r²SCAN predicts that the Mg-Au-Zn compound MgAuZn (space group Cmcm) has an elastic stiffness constant C44 of 28.2 GPa, an elastic stiffness constant C55 of 52.9 GPa and an elastic stiffness constant C66 of 41.3 GPa.

r²SCAN gives Mn3FeSe6 (manganese iron selenide) (space group R3) a magnetization of 0.40 T and an electron spin polarisation at εF of 100 %.

r²SCAN predicts that SrGa2Al4 (space group Cmmm) (remark: metallic, and in good metals electrons carry most of the heat) has a K/μ of 2.44, a speed of sound (longitudinal) of 4.84 km s⁻¹, a shear wave velocity of 2.49 km s⁻¹, an average sound velocity of 2.79 km s⁻¹, a T_Debye of 307 K and a minimum phonon thermal conductivity of 0.75 W/mK.

r2SCAN+rVV10 gives AlCuGeTe4 (space group I-4) a K/μ of 1.66, a speed of sound (longitudinal) of 3.60 km s⁻¹, a shear wave velocity of 2.08 km s⁻¹, an average sound velocity of 2.31 km s⁻¹, a T_Debye of 223 K and a minimum phonon thermal conductivity of 0.46 W/mK.

r²SCAN predicts that Mg2RhAu5 (space group Pbam) has a ratio of absorption cross-section to particle volume for a small sphere suspended in water at wavelengths of 400 to 700 nm of 16 μm²/μm³ and a ratio of absorption cross-section to particle volume for a small sphere suspended in water at wavelengths of 700 to 1350 nm of 3.8 μm²/μm³.

r²SCAN gives the Fe-Co-Ir compound FeCo4Ir (space group P4/mmm) a formation energy per atom of -0.1 eV atom⁻¹.

r2SCAN+rVV10 gives Pd2IrTe6 (palladium iridium telluride) (space group C2/m) a density of states at the Fermi level of 0.40 per eV per atom.

r²SCAN predicts that the Mg-Rh-Bi compound Mg2RhBi (space group P4/mmm) has an imaginary part of the interband dielectric function at 0.5 eV of 62, an imaginary part of the interband dielectric function at 0.75 eV of 38, an imaginary part of the interband dielectric function at 1 eV of 22, an imaginary part of the interband dielectric function at 1.25 eV of 17, an imaginary part of the interband dielectric function at 1.5 eV of 16 and an imaginary part of the interband dielectric function at 2 eV of 11.

r²SCAN predicts that ordered Mg0.5Cd0.5S (space group P1) has a shortest Mg–S bond length of 2.44 Å and a shortest Cd–S bond length of 2.52 Å.

r2SCAN+U predicts that TaVO4 (tantalum vanadium oxide) (space group Cmmm) has a mean atomic spin moment of vanadium including its induced spin density of 2 μB.

r²SCAN gives MgZrRhAl (space group F-43m) a shear modulus μ of 60.3 GPa, a Young's modulus of 157 GPa, a Poisson ratio of 0.30, a mass per unit volume of 6.13 g cm⁻³, a bulk modulus under hydrostatic loading of 133 GPa and an AU of 1.4.

r²SCAN predicts that LaRuGa4 (space group Pmma) has a compression modulus of 94 GPa.

r²SCAN gives Ba2Ni4Ga3Si (space group P-4m2) a number of electrons in occupied 4p states per Ga atom of 2.5, a barycentre of the filled part of the Ga 4p band referenced to the Fermi energy of -2.52 eV, a number of electrons in occupied 3p states per Si atom of 3.1 and a barycentre of the filled part of the Si 3p band referenced to the Fermi energy of -3.15 eV.

r²SCAN gives Hf5FeSb2 (hafnium iron antimonide) (space group I4/mcm) a formation energy per atom of -0.4 eV atom⁻¹.

r²SCAN predicts that MoCrB2 (molybdenum chromium boride) (space group I41md) has an average Bader volume of Mo of 12.4 Å³, an average Bader volume of Cr of 9.0 Å³ and an average Bader volume of B of 8.1 Å³.

r2SCAN shifted to the HSE06 gap predicts that Li3Sc2USe6 (lithium scandium uranium selenide) (space group C2/m) has a refractive index n (λ → ∞) of 2.92, a clamped-ion dielectric permittivity ε(∞) of 8.50, a n(589 nm) of 2.24, a long-wavelength birefringence of 0.605, a Δn at 589 nm of 0.553 and a threshold energy for direct absorption of 1 per micrometer of 0.97 eV.

Experimentally, MgH2 (P42/mnm) has a bulk modulus of 43 GPa (give or take 2, at room temperature). r²SCAN gives α-MgH2 (space group P42/mnm) a compression modulus of 53 GPa.

r²SCAN gives BaAg4S3 (barium silver sulfide) (space group Cmcm) a band gap pressure coefficient of 1.4 meV/GPa, a computed band gap volume deformation potential of -0.07 eV, a computed direct band gap deformation potential ∂Eg,dir/∂ln V of -0.07 eV and a bulk modulus under hydrostatic loading of 49.6 GPa.

r²SCAN predicts that Hf2MnAl3 (space group R-3m) has an electric field gradient (EFG) Vzz at hafnium nuclei of 2.18 ×10²¹ V/m², an EFG asymmetry parameter η at the Hf site of 0.03, a magnitude of e²qQ/h at the Hf site of 178 MHz, a Hf NQR frequency ν_NQR (highest line) of 38.1 MHz, an electric field gradient (EFG) Vzz at manganese nuclei of 0.94 ×10²¹ V/m² and an EFG asymmetry parameter η at the Mn site of 0.24.

r²SCAN predicts that ScAsO4 (space group Cmcm) has an a-axis hole mass mh,a of 1.2 m_e, a hole eff. mass (b direction) of 4.4 m_e and a m*h,∥c of 9.8 m_e.

r2SCAN+U gives NiAuO2 (space group R-3m) a density of states at the Fermi level of 0.55 per eV per atom.

r²SCAN predicts that the Nb-Co-Pd compound Nb2Co2Pd (space group P4/mbm) has an unscreened Drude plasma frequency ħω_p of 2.83 eV, a smallest eigenvalue of the unscreened plasma frequency tensor of 2.49 eV, a lowest bulk plasmon energy of 14.58 eV, a solar absorptance of an opaque sample of 42 %, a T_vis of a 10 nm film of 16 % and a hyperbolic bandwidth of 0.00 eV.

r²SCAN predicts that Ba2Cu3AuSb4 (barium copper gold antimonide) (space group P-4m2) has an electric field gradient (EFG) Vzz at barium nuclei of 1.42 ×10²¹ V/m², an EFG asymmetry parameter η at the Ba site of 0.54, a magnitude of e²qQ/h at the Ba site of 8.10 MHz and a Ba NQR frequency ν_NQR (highest line) of 4.24 MHz.

r²SCAN predicts that Sc2PdPtSb2 (scandium palladium platinum antimonide) (space group Pm) has a VB1–VB2 splitting of 0.00 eV.